{"formula": "MoW3O12", "sg": "P4mm, #99", "xc": "PBE", "remark": "doubtful: it includes the strain energy of another functional's geometry", "ΔHf [eV/atom]": -2.12}
{"formula": "MoSi7C8", "sg": "R3m, #160", "case": "external pressure of 4 GPa", "xc": "PET-OMAD-S (machine-learned potential)", "mean atomic volume [Å³/atom]": 10.4}
{"formula": "Bi2Mg2Ca", "sg": "P-3m1, #164", "case": "-0.5% strain applied along the [1-100] axis", "xc": "r2SCAN", "E(ε) − E(0) [meV/atom]": 0.157, "uniaxial normal stress (compression negative) [GPa]": -0.326}
{"formula": "vanadium pentoxide", "sg": "I4/mmm, #139", "xc": "r2SCAN", "mean density of states in a window of roughly ±0.2 eV centred on EF [states/eV per atom]": 0.243}
{"formula": "LiF", "sg": "Fm-3m", "xc": "PET-MAD-S 1.6 (machine-learned potential)", "mean atomic volume [Å³/atom]": 8.0, "experiment": "volume 8.17 Å³/atom (diffraction)"}
{"formula": "LaSbTi2O6", "sg": "R3, #146", "xc": "PBE", "magnetic moment [μB per atom]": 0.20}
{"formula": "GeSi3", "sg": "P3m1, #156", "case": "ε_biax = +2.4% in the (0001) plane", "xc": "AM05", "remark": "doubtful: the gap is so narrow that the bands may be inverted", "effective mass of electrons [m0]": 0.12}
{"formula": "MgRb2C2O6", "sg": "R-3m, #166", "xc": "PBEsol", "remark": "without LO-TO splitting", "highest optical phonon frequency at Γ [cm-1]": 1418}